Simulation summary

| Compound | Space group | Case | Theory | Remark | Computed band gap [eV] | experimental value |
|---|---|---|---|---|---|---|
| Ge3Si | P63mc, hexagonal | (10-10) facet, 10.3 Å film, hydrogen-capped | HSE06@PBE | - | 1.40 | - |
| B3N2P | Imm2, orthorhombic | (100) facet, 5.5 Å film | HSE06@PBE | - | 2.76 | - |
| AlInO4Zn | R3m, rhombohedral | - | HSE06 hybrid DFT | - | 3.45 | - |
| rhombohedral Sb | R-3m | (0001) surface, 11.1 Å film | DFT (PBEsol) | - | 0.00 | bulk Sb (amorphous): band gap = 0.1 eV |
| NaNbO3 (sodium niobium oxide) | R3c, rhombohedral | (11-20) facet, 10.8 Å film | HSE06@PBE | - | 4.51 | bulk NaNbO3 (Pbcm): band gap = 3.26 eV |
| NiAs-type manganese(II) telluride | - | (10-10) facet, 3.7 Å film | DFT (PBE) | not the ground state | 0.00 | bulk MnTe (NiAs type, P63/mmc): band gap = 1.3 eV (bulk crystal) |
| AlGa3O6 | R3, rhombohedral | - | PW91 | - | 3.02 | Al0.5Ga1.5O3 (alloy, monoclinic beta, C2/m): band gap = 5.15 eV (film, XPS energy loss onset) |
| SnO2 | P3221 | - | HSE06@PBE | - | 3.46 | SnO2 (rutile, P42/mnm): band gap = 3.54 eV (298 K, direct) |
| wurtzite CdTe | P63mc | - | HSE06 hybrid DFT | - | 1.47 | CdTe (P63mc): band gap = 1.47 eV (film, UV-Vis absorption) |
| CdSSe2Zn2 | P1, triclinic | - | r2SCAN meta-GGA | - | 1.69 | - |
| In2O3 (indium sesquioxide) | - | (0001) slab, about 10 Å thick | PBE0@PBE | - | 3.40 | - |
| bulk Janus 3R-MoSSe | - | - | PBE+D3(BJ) | - | 0.67 | MoSSe (P3m1): optical gap = 1.78 eV (film, 1 layer, 0 K, photoluminescence of the neutral exciton) |